Calculated properties

SrCaHf2O6 [P42mc] / r2SCAN+rVV10 / bulk modulus: 174 GPa
orthorhombic RuSi2Y [Cmcm, orthorhombic], (041) facet / r2SCAN meta-GGA / vacuum work function: 4.4 eV
orthorhombic AgAlO2 / HSE06 hybrid DFT / calculated energy band gap: 2.4 eV [observed: band gap 2.95 eV (powder)]
t-LaO4V / PBE0 / formation energy: -3.2 eV per atom
trigonal K3OSb [P3m1, trigonal] / r2SCAN+rVV10 / bulk modulus: 14 GPa
In3Sn2Te6 [R-3m] / r2SCAN+rVV10 / bulk modulus: 34 GPa
triclinic La8MoO32PtTa6 [P1, triclinic] / r2SCAN meta-GGA / formation energy: -3.2 eV per atom
Mn2As2O7 [C2/c] / r2SCAN+U / largest atom-resolved magnetic moment: 4.23 μ_B / μ0M: 0.00 T / magnetic energy difference ΔE = E_other − EFM (lowest-energy other order): -5 meV per magnetic atom
monoclinic Ca2Li3N4P [C2/m, monoclinic], (110) facet / r2SCAN meta-GGA / surface energy γ: 0.5 J m-2
β-GeTe / r2SCAN+rVV10 / net magnetic moment μ: 0.0 μ_B/atom
cubic CePd3S4 [Pm-3n, cubic] / r2SCAN meta-GGA / V/N: 19 Å3/atom
trigonal Ba2(SO4)2·H2O [P3121, trigonal], carriers: electrons / HSE06 with spin-orbit coupling where it matters, over all directions / conduction-band effective mass: 0.60 m_e
Mn2Co3Pd7 [P-3m1] / r2SCAN meta-GGA / net magnetic moment μ: 1.3 μ_B/atom
rhombohedral LiNdSe2 [R-3m, rhombohedral], (0001) facet / r2SCAN+rVV10 (remark: 4f levels left out) / E_vac − E_VBM: 5.0 eV
L12 Pt3Sc [Pm-3m, cubic] / r2SCAN meta-GGA / modulus of elasticity in shear: 98 GPa / E-modulus: 255 GPa
rhombohedral AlLaS6Si2 [R3, rhombohedral] / r2SCAN+U ΔSCF, scaled to measurement / estimated lowest 4f→5d absorption energy of Ce³⁺: 2.47 eV